Computed values

HSE06 hybrid DFT gives tetragonal SrLaS₂F (P4/nmm) a formation energy of -2.82 eV/atom.
DFT (PBEsol) gives MgAs2O6 (P-31m) (-1.6% uniaxial strain along [11-20]) an energy relative to the unstrained cell of 2.398 meV/atom and a uniaxial stress, positive in tension of -4.767 GPa.
r2SCAN+D4 gives orthorhombic LaGaO₃ (Pnma) (under +3% shear between [001] and [010]) an energy relative to the unstrained cell of 3.503 meV/atom and a shear stress of 3.186 GPa.
r2SCAN meta-GGA predicts that SrLa2HfO6 (R3) has a computed band gap of 4.72 eV.
DFT-LDA gives monoclinic ordered MoS₁.₅Se₀.₅ (Pm) a formation energy of -1.00 eV/atom.
Measurements on Ba2Ge (Pnma) find a volume of 38.42 Å³/atom (diffraction). r2SCAN meta-GGA gives Ba2Ge (Fm-3m) a volume of 42.8 Å³/atom.
r2SCAN+SOC gives monoclinic LuWO₄ (P2/c) (at p = 10 GPa) a volume of 11.2 Å³/atom.
PET-MAD-S 1.6 (machine-learned potential) gives Mg4CuGa (I422) (+1.5% biaxial strain in the (100) plane) a lowest optical phonon at the zone centre (negative if imaginary) of 114.1 cm⁻¹.
r2SCAN meta-GGA gives orthorhombic IrCoSi₂ (Pmn2₁) (constrained to the IrPdSi₂ lattice) a computed band gap of 0.00 eV.
HSE06 hybrid DFT gives tetragonal Zr₂CuHg (P4/mmm) a lowest optical phonon at the zone centre (negative if imaginary) of 80.75 cm⁻¹.
MS0 gives monoclinic ordered Ca₂Pd₂Zn₀.₅Hg₀.₅ (C2/m) a computed band gap of 0.00 eV.
HISS gives cubic Rb₂LiMoF₆ (Fm3̄m) a largest spin moment on one atom of 2.016 μB.
DFT-LDA gives monoclinic RhPt₂Si (C2/m) a density of states within about 0.2 eV of the Fermi level of 0.743 states/eV per atom.
r2SCAN meta-GGA gives tetragonal Nb₄Co (I4/m) (constrained to the Nb₄Rh lattice) a density of states within about 0.2 eV of the Fermi level of 0.898 states/eV per atom.
DFT (PBEsol) gives tetragonal GdSeF (P4/nmm) (constrained to the GdSF lattice) a magnetic moment of 2.33 μB/atom.
SCAN gives KBaBi (F-43m) a computed band gap of 1.00 eV.